revTPSS run on Ba3NBi (Pm-3m) finished: V/N = 34.6 A^3/atom
EAM (force field) run on B2 MgAg (Pm-3m) finished: V/N = 19.7 A^3/atom [experiment: volume = 16.85 Å³/atom (diffraction)]
PBEsol run on lead hafnium tin oxide (Pb₂HfSnO₆) (P4/m), (001) biaxial strain, ε = -0.75% finished: V/N = 13.5 A^3/atom
PET-OMAD-S (machine-learned potential) run on Mg3 S2 Te1 (P3m1) finished: V/N = 25.8 A^3/atom
SevenNet-l3i5+D3(BJ) (machine-learned potential) run on ordered SnPtS₃.₅Se₀.₅ (Cm), +1.5% [100] uniaxial strain finished: V/N = 20.7 A^3/atom
PET-MAD-S 1.6+D3(BJ) (machine-learned potential) run on orthorhombic silicon diselenide finished: V/N = 28.1 A^3/atom [experiment: volume = 28.25 Å³/atom (diffraction)]
CHGNet 0.3.0 (machine-learned potential) run on manganese monosulfide (R3̄m) finished: V/N = 17.1 A^3/atom [experiment: MnS (F-43m): volume = 21.95 Å³/atom (diffraction)]
PBE run on Er-Fe-Al compound ErFe₅Al₇ (Imm2) finished: V/N = 14.3 A^3/atom